Fe3 Pt1 in #71 / DFT (LDA) / magnetic moment 2.12 μB per atom [lab value: Fe0.75Pt0.25 (Pm-3m): saturation moment per atom 2.15 μB]
Cd1 F8 H4 Mg1 in #22 / DFT-PBEsol / average electron effective mass 0.55 m₀
Al2 Rh1 in #139 / MACE-MPA-0 (machine-learned potential) / volume 14.2 A^3/atom
Hf3 N8 Si3 in #146, +1.5% isotropic strain within the (0001) plane / DFT-PBEsol / out-of-plane strain ε_⊥ for the (0001) orientation -0.684 %
Co1 Fe2 Zn1 in #99 / hybrid DFT (HSE06) / theoretical electronic band gap 0.00 eV
KLiZnTe2 in I-4m2 / hybrid DFT (HSE06) (remark: doubtful: it includes the strain energy of another functional's geometry) / formation enthalpy -0.98 eV atom⁻¹
Ga1 Mg1 Zn1 in #194 / DFT (r2SCAN) / calculated density 5.073 g/cm³ / avg. NN distance r_NN 2.650 Å / unit cell dimension a 4.312 Å / unit-cell edge length c 6.481 Å / mean bond length between the Ga site and its 3 nearest neighbours 2.490 Å
L21 TiNi2Ga / r²SCAN-L / near-Fermi-level density of states (DOS, window half-width ≈ 0.2 eV) 0.837 states/eV per atom / Fermi velocity averaged over the Fermi surface 2.869 10⁵ m/s
Mo1 Pd5 Te1 in #123 / hybrid DFT (HSE06) / theoretical electronic band gap 0.00 eV
VSe in Cmcm, +3% uniaxial strain along [010] / MACE-MPA-0 (machine-learned potential) (remark: doubtful: it relaxed to a cell whose proportions differ from the given one's by over 8%) / volume 18.0 A^3/atom [lab value: unstrained VSe (P63/mmc): volume 16.59 Å³/atom (diffraction)]
Ag3 La4 Li1 in #25 / vdW-DF-cx / near-Fermi-level density of states (DOS, window half-width ≈ 0.2 eV) 1.047 states/eV per atom
Au1 H6 Na1 Rb2 in #139 / DFT (LDA) (remark: doubtful: it includes the strain energy of another functional's geometry) / formation enthalpy -0.23 eV atom⁻¹